DFT results

Q: What does r2SCAN meta-GGA give for ordered In0.5Ga0.25Al0.25N (Pm)?
A: The reciprocal of the direction-averaged inverse hole effective mass is 0.413 m_e.

Q: What does rev-vdW-DF2 give for ScBN2 (R32) (on the lattice of AlBN2)?
A: The avg. NN distance rNN is 1.583 Å and the mean Sc-site bond distance (CN = 3) is 1.999 Å.

Q: What does HSE06 hybrid DFT give for Bi2RuFeO6 (C2/m)?
A: The calculated energy band gap is 0.00 eV.

Task: estimate the r2SCAN meta-GGA result for VTaGe4 (Pmc2_1).
Answer: atomic volume 16.0 A^3/atom

Task: estimate the PET-OMat-S+D3(BJ) (machine-learned potential) result for neodymium hafnate pyrochlore.
Answer: atomic volume 13.7 A^3/atom

Task: estimate the DFT (PBEsol) result for IrCoAl2 (P4/mmm) (+1% uniaxial strain along [110]).
Answer: atomic volume 12.4 A^3/atom

Q: What does DFT (PBE) give for IrPt2PdSi4 (Pm)?
A: The density of states within about 0.2 eV of the Fermi energy is 0.251 states/eV per atom.

Q: What does r2SCAN meta-GGA give for low cristobalite (silica) (remark: doubtful: it includes the strain energy of another functional's geometry)?
A: The structural energy difference relative to the P213 form is -3.06 meV atom⁻¹.

Q: What does HSE06 hybrid DFT give for ScCu2GaO4 (P312)?
A: The calculated energy band gap is 3.08 eV.

Task: estimate the DFT (PBE) result for Sr2Ni2Al (Fdd2).
Answer: magnetization M 0.00 μB per atom

Task: estimate the r2SCAN meta-GGA result for TlSe (thallium monoselenide) (P6_3/mmc) (-0.5% biaxial strain in the (0001) plane).
Answer: atomic volume 33.0 A^3/atom
In experiments on unstrained TlSe (I4/mcm), the volume is 28.02 Å³/atom (diffraction).

Q: What does DFT-LDA give for L12 trinickel aluminide (at 12 GPa)?
A: The calculated energy band gap is 0.00 eV.
In the lab, Ni3Al (Cu3Au type, Pm-3m) at ambient pressure shows a band gap of 0 eV (a metal, no gap).

Task: estimate the DFT (PBEsol) result for ordered Mg0.5Zn0.5S0.5Se0.5 (P3m1).
Answer: static dielectric constant 8.4

Task: estimate the PET-MAD-S 1.6+D3(BJ) (machine-learned potential) result for bismoclite (bismuth oxychloride).
Answer: atomic volume 18.5 A^3/atom
Measurements on it find a volume of 18.59 Å³/atom (diffraction).

Task: estimate the MACE-MPA-0 (machine-learned potential) result for delafossite AuAlO2 (R-3m).
Answer: Hill-averaged shear modulus GH 72.19 GPa, E_VRH 189.1 GPa, C11 270.8 GPa, C12 103.5 GPa, C13 85.46 GPa and C33 418.0 GPa

Q: What does DFT (PBE) give for Rh2Co4Ni (Imm2) (-2.4% biaxial strain in the (100) plane)?
A: The cell length a is 2.643 Å, the b lattice parameter is 3.504 Å, the lattice constant c is 17.58 Å, the ρ is 10.21 g/cm^3, the avg. NN distance rNN is 2.411 Å and the shortest center-to-vertex distance in the Ni coordination polyhedron is 2.389 Å.

Q: What does RPBE+SOC give for PtFe (Pm-3m) (remark: not the ground state)?
A: The density of states within about 0.2 eV of the Fermi energy is 1.327 states/eV per atom, the mean Fermi velocity ⟨vF⟩ is 2.523 10⁵ m/s and the maximum atom-resolved spin moment is 3.033 Bohr magnetons.
In the lab, PtFe (CuAuI type, P4/mmm) shows an ordered moment of 2.8 μB (for Fe, 300 K, atomically ordered).

Task: estimate the DFT (PBE) result for NiSi2 (nickel disilicide) (Fm-3m) (+0.75% shear strain between [001] and [110]).
Answer: avg. NN distance rNN 2.353 Å, shortest center-to-vertex distance in the Si coordination polyhedron 2.353 Å and longest Si–neighbour distance in the first coordination sphere 2.361 Å

Q: What does EAM (force field) give for Ti2TaMoAl12 (P4/mmm) (remark: doubtful: it relaxed to a cell whose proportions differ from the given one's by over 8%)?
A: The lowest optical-branch frequency at the BZ center (negative for an imaginary mode) is 44.59 cm-1.

Task: estimate the HSEsol result for K2BaSi4 (Ima2) (-0.75% biaxial strain in the (001) plane).
Answer: calculated minimum vertical band gap 1.851 eV

Task: estimate the DFT (PBE) result for YSc4AlN6 (P4mm) (remark: doubtful: it includes the strain energy of another functional's geometry).
Answer: formation energy -1.66 eV atom⁻¹

Task: estimate the PBE+U result for Mn2CrSO7 (P2_1).
Answer: formation energy -1.87 eV atom⁻¹

Q: What does DFT (PBEsol) give for Pb2HfSnO6 (I4mm)?
A: The atomic volume is 13.8 A^3/atom.

Task: estimate the r2SCAN meta-GGA result for ZrCo6Ge3Si3 (P-6m2) (+1.6% biaxial strain in the (0001) plane).
Answer: energy relative to the unstrained structure 6.670 meV atom⁻¹ and average of the two in-plane principal stresses (tension taken as positive) 5.358 GPa

Task: estimate the AM05 result for YZnSn (Ima2) (on the lattice of LaZnSn).
Answer: calculated energy band gap 0.00 eV

Task: estimate the DFT (PBE) result for ordered Ge1.5Si1.5N4 (Pm).
Answer: atomic volume 11.6 A^3/atom

Task: estimate the MACE-MPA-0 (machine-learned potential) result for GaAlO3 (R-3).
Answer: atomic volume 9.3 A^3/atom

Task: estimate the DFT-LDA result for O2-LiCoO2 (P63mc) (-0.75% biaxial strain in the (0001) plane).
Answer: calculated energy band gap 0.83 eV

Q: What does r2SCAN meta-GGA give for RbBr (rubidium bromide) (F-43m)?
A: The calculated energy band gap is 4.59 eV.
When RbBr (rocksalt, Fm-3m) is measured, the band gap is 7.4 eV.

Task: estimate the r2SCAN meta-GGA result for In6P2As3Sb (P3m1) (+3% biaxial strain in the (0001) plane).
Answer: density of states within about 0.4 eV of the Fermi energy 0.435 states/eV per atom, energy relative to the unstrained structure 12.47 meV atom⁻¹ and average of the two in-plane principal stresses (tension taken as positive) 2.723 GPa

Q: What does r2SCAN+rVV10 give for SnO (tin monoxide) (Fm-3m)?
A: The calculated energy band gap is 0.00 eV.
Experiment gives SnO (P4/nmm) a band gap of 0.7 eV.

Task: estimate the DFT-LDA result for CrCoBr4 (Cmmm) (at 2 GPa).
Answer: density of states within about 0.2 eV of the Fermi energy 0.819 states/eV per atom, spin polarization near EF 99.64 % and maximum atom-resolved spin moment 3.120 Bohr magnetons